{"compound": "K10PbHf3Mo12O48", "space_group": "R-3", "method": "DFT-r2SCAN", "r2SCAN gap without the coupling [eV]": 3.21}
{"compound": "Rb3Sc3ZrSe8", "space_group": "R-3m", "method": "DFT-r2SCAN", "r2SCAN gap without the coupling [eV]": 1.37}
{"compound": "LaBr3", "space_group": "Cmcm", "method": "DFT-r2SCAN", "r2SCAN gap without the coupling [eV]": 3.21, "lab value": "LaBr3 (P63/m): band gap = 5.9 eV"}
{"compound": "Na8ZrSi6O18", "space_group": "R-3m", "method": "DFT-r2SCAN", "r2SCAN gap without the coupling [eV]": 5.23}
{"compound": "CuS2Br", "space_group": "P21/c", "method": "DFT-r2SCAN", "r2SCAN gap without the coupling [eV]": 1.10}
{"compound": "K2Ba3Br8", "space_group": "Cmmm", "method": "DFT-r2SCAN", "r2SCAN gap without the coupling [eV]": 4.46}
{"compound": "Na3Sr3AlAs4", "space_group": "P63mc", "method": "DFT-r2SCAN", "r2SCAN gap without the coupling [eV]": 1.21}
{"compound": "C16H28Mg3N2O24", "space_group": "P-1", "method": "DFT-r2SCAN", "r2SCAN gap without the coupling [eV]": 3.42}
{"compound": "C14H10O4S2", "space_group": "C2/c", "method": "DFT-r2SCAN", "r2SCAN gap without the coupling [eV]": 2.51}
{"compound": "Li2CrO4·2H2O", "space_group": "P212121", "method": "DFT-r2SCAN", "r2SCAN gap without the coupling [eV]": 3.35}
{"compound": "Sr5Bi2Te2S6", "space_group": "P-3m1", "method": "DFT-r2SCAN", "r2SCAN gap without the coupling [eV]": 1.39}
{"compound": "AgBi2CuO2S2", "space_group": "P-4m2", "method": "DFT-r2SCAN", "r2SCAN gap without the coupling [eV]": 0.80}
{"compound": "NaTaSeS", "space_group": "P63mc", "method": "DFT-r2SCAN", "r2SCAN gap without the coupling [eV]": 0.71}
{"compound": "ZrAuIn", "space_group": "F-43m", "method": "DFT-r2SCAN", "r2SCAN gap without the coupling [eV]": 0.60}
{"compound": "Zn2ScSbO6", "space_group": "R3", "method": "DFT-r2SCAN", "r2SCAN gap without the coupling [eV]": 3.35}
{"compound": "Ra2SnO4", "space_group": "I4/mmm", "method": "DFT-r2SCAN", "r2SCAN gap without the coupling [eV]": 2.95}
{"compound": "Ba3In2TeO9", "space_group": "Immm", "method": "DFT-r2SCAN", "r2SCAN gap without the coupling [eV]": 1.12}
{"compound": "Th3AsN3", "space_group": "R-3", "method": "DFT-r2SCAN", "r2SCAN gap without the coupling [eV]": 0.60}
{"compound": "KInAl2Cl8", "space_group": "R-3", "method": "DFT-r2SCAN", "r2SCAN gap without the coupling [eV]": 4.59}
{"compound": "FrAgF4", "space_group": "Immm", "method": "DFT-r2SCAN", "r2SCAN gap without the coupling [eV]": 2.13}
{"compound": "C7H6ClFN2S", "space_group": "P-1", "method": "DFT-r2SCAN", "r2SCAN gap without the coupling [eV]": 3.44}
{"compound": "CrTh3N6", "space_group": "Cmc21", "method": "DFT-r2SCAN", "r2SCAN gap without the coupling [eV]": 1.82}
{"compound": "C2H5NO", "space_group": "R3c", "method": "DFT-r2SCAN", "r2SCAN gap without the coupling [eV]": 5.39}
{"compound": "wurtzite CuH", "method": "DFT-r2SCAN", "r2SCAN gap without the coupling [eV]": 0.74}